Ru2Ni3CuAl6 [P4mm], V_Ru⁰ center (site 1 of 2), 48-atom cell, μ_i = μ_i(pure element) by r2SCAN+rVV10 (remark: doubtful) -> defect formation enthalpy ΔH_f 1.59 eV
Zr2Ge, (100)-oriented film, ~10 Å thick, outermost Zr replaced by Hf by AM05 -> density of states within about 0.2 eV of the Fermi energy 1.065 states/eV per atom
Mn2Rh9Cu [P4/mmm], V_Rh⁰ center (site 1 of 4), 48-atom host supercell by DFT (PBEsol) -> density of states within about 0.4 eV of the Fermi energy 1.257 states/eV per atom, spin polarization P close to the Fermi level 26.21 %, total magnetic moment per cell 16.56 Bohr magnetons, max. atomic spin moment m_s 2.568 Bohr magnetons
Pd4Au2Ag [P1], V_Ag⁰ center (next to 2 Ag, 2 Au and 8 Pd), 28-atom cell, μ_i = μ_i(pure element) by r2SCAN meta-GGA -> defect formation enthalpy ΔH_f 1.47 eV
Ba2Mg4InGa3 [P-4m2], Cd_Mg center (site 2 of 3), 1 in every 16 substituted by PET-OMAD-S (machine-learned potential) -> energy of substitution -0.16 eV
P2S5 [C2/c], Cl_S center (site 2 of 3), 1 in every 40 substituted by rVV10 -> total magnetic moment per cell 1 Bohr magnetons, max. atomic spin moment m_s 0.146 Bohr magnetons
(11-20)-oriented RuRhCoAl surface [P3m1], 6.8 Å thick film by DFT-LDA -> work function φ 4.68 eV
Nb2CSb [R-3m], neutral Nb vacancy, 28-atom cell, from the pure elements by r2SCAN+SOC -> defect formation enthalpy ΔH_f 1.97 eV
(001)-oriented Ca2Ni surface [Cmcm], 4.0 Å thick film by DFT (PBEsol) -> density of states within about 0.2 eV of the Fermi energy 0.698 states/eV per atom
Ir2Co5 [C2/m] by r2SCAN meta-GGA -> minimum distance between any two atoms 2.558 Å
MnPt5 [C2/m] by HSE06 hybrid DFT (remark: not the ground state) -> theoretical band gap 0.00 eV
(10-10)-oriented Rh2In2Sn surface [P-3m1], 11.5 Å thick film by HISS+SOC -> density of states within about 0.2 eV of the Fermi energy 0.428 states/eV per atom
Pd9Ni2Te [P4/mmm] by DFT-LDA -> density of states within about 0.4 eV of the Fermi energy 1.444 states/eV per atom, spin polarization P close to the Fermi level -25.10 %, max. atomic spin moment m_s 0.630 Bohr magnetons
Ca2Cu4ZnSi3 [P-4m2], Zn_Cu⁰ center (site 2 of 3), 30-atom cell, μ_i = μ_i(pure element) by DFT (PBEsol) -> defect formation enthalpy ΔH_f 0.08 eV
Cd2HgS3 [Cmc21] by r2SCAN+D3(BJ)-ATM+SOC -> volume per atom 25.2 Å^3/atom
AlB2N3 [P63/mcm], atomically thin sheet, thickness of 2 layers by rVV10 -> E_vac − E_CBM 2.13 eV
CaAg4ZnGa2 [R-3m] by PET-OMAD-S (machine-learned potential) -> VRH shear modulus G 19.78 GPa, Young's modulus (Voigt–Reuss–Hill average) 53.86 GPa, elastic stiffness coefficient c11 130.1 GPa, elastic stiffness coefficient c12 69.14 GPa, elastic stiffness coefficient c13 41.13 GPa, elastic stiffness coefficient c33 68.19 GPa
(010)-oriented BaCaO2 surface [Pnma], 7.3 Å thick film by r2SCAN meta-GGA -> E_vac − E_VBM 2.91 eV
In4S3Se3 [C2], As_Se center (site 2 of 2), 1 in every 9 substituted by SCAN+rVV10 (remark: doubtful: it includes the strain energy of another functional's geometry) -> energy of substitution 1.93 eV
Rb2SnSb2 [Ibam], V_Rb⁰ center, 30-atom host supercell by DFT (PBEsol) (remark: doubtful: it relaxed to a cell whose proportions differ from the given one's by over 8%) -> total magnetic moment per cell 0.520 Bohr magnetons, max. atomic spin moment m_s 0.053 Bohr magnetons
YRhBi2 [C2/m] by PET-OMat-S (machine-learned potential) (remark: without LO-TO splitting) -> highest Γ-point phonon frequency 147 1/cm
Mg3Y3Cu2Ga [P31m], Ga_Mg⁰ center, 27-atom cell, μ_i = μ_i(pure element) by DFT (PBEsol) -> defect formation enthalpy ΔH_f -0.83 eV
Fe3Al [P63/mmc] by MEAM (force field) -> volume per atom 12.1 Å^3/atom
Mg3Zn2In [P4/mmm], (110) surface, 9.2 Å film by r2SCAN meta-GGA -> avg. NN distance r_NN 2.851 Å, vertical distance between the film's topmost and bottommost nuclei 7.849 Å, minimum distance between any two atoms 2.777 Å
TaMn2B4 [Immm], P_B center (3-fold site), 1 in every 20 substituted by HSE06 hybrid DFT (remark: doubtful: it includes the strain energy of another functional's geometry) -> energy of substitution 3.13 eV
chalcopyrite ZnSnSb2 by HSE06 hybrid DFT -> theoretical maximum bandgap in the neighbourhood of the Fermi energy 0.486 eV, theoretical gap between the highest occupied and lowest unoccupied levels 0.486 eV [experiment: band gap 0.4 eV]
Sc3Ga2Al3N8 [P3m1], Zn_Ga center (site 2 of 2), 1 in every 6 substituted by r2SCAN+rVV10 (remark: doubtful: the moment doesn't fit the electron count, so bands are partly filled on this k-mesh) -> total magnetic moment per cell 0.750 Bohr magnetons, max. atomic spin moment m_s 0.130 Bohr magnetons
(001)-oriented RhPt3In surface [Cmcm], 7.9 Å thick film by OFR2 (remark: doubtful: it includes the strain energy of another functional's geometry) -> E_surf 1.87 J m⁻²
(100)-oriented alpha-YSF surface, 20.5 Å thick film by r2SCAN meta-GGA -> E_vac − E_VBM 5.81 eV
Sn3Ge5Si6 [P1], Pb_Sn center (next to 1 Ge, 1 Si and 2 Sn), 1 in every 6 substituted by DFT (PBEsol) -> density of states within about 0.4 eV of the Fermi energy 0.158 states/eV per atom
(110)-oriented LaNi3Zn2 surface [Cmcm], 6.1 Å thick film by r2SCAN meta-GGA -> work function φ 3.30 eV
VS2N3Cl2 [P-1] by rev-vdW-DF2 (remark: doubtful) -> conduction-band effective mass 6.33 m_e